Simulation summary

Au7In2SnSb2 (C2/m) by DFT-r2SCAN → reflectance (450 nm) 68 %, reflectance (550 nm) 73 %, reflectance (633 nm) 74 %, reflectance (650 nm) 74 %
CoSbSe (P2_13) by DFT-r2SCAN → bulk modulus 110 GPa
intermetallic Y2ZnGa3 (Imm2) by DFT-r2SCAN → electrons per atom (filled shells, Ga 4p) 2.5, band centre from the Fermi level (filled shells, Ga 4p) -2.73 eV
intermetallic ZrVFe4 (F-43m) by DFT-r2SCAN → mean Bader charge (Zr) 1.42 e, mean Bader charge (V) 0.76 e, mean Bader charge (Fe) -0.55 e
intermetallic Dy3Ni6Ga2 (Im-3m) by DFT-r2SCAN → electrons outside the atoms per formula unit 0.04
chromium vanadium oxide Cr2V4O13 (P2_1/c) by DFT-HSE06 → calculated band gap 3.4 eV; vs observed: Cr2V4O13 (P21/c): band gap 2.52 eV (film, UV-vis spectroscopy)
thallium plutonium tantalum oxide Tl2PuTa3O12 (R-3m) by r²SCAN shifted to the HSE06 gap → calculated onset above band gap 0.38 eV, onset of direct absorption at 10 per μm 3.17 eV, direct absorption at 589 nm 0.00 per μm, efficiency of an ideal solar cell 0.5 μm thick by direct absorption 6.4 %
CuPSe4 (C2/c) by r²SCAN+rVV10 → electrons per atom (filled shells, Cu 3d) 9.5, band centre from the valence band top (filled shells, Cu 3d) -2.98 eV, electrons per atom (filled shells, P 3p) 2.9, electrons per atom (filled shells, Se 4p) 4.4, band centre from the valence band top (filled shells, Se 4p) -2.43 eV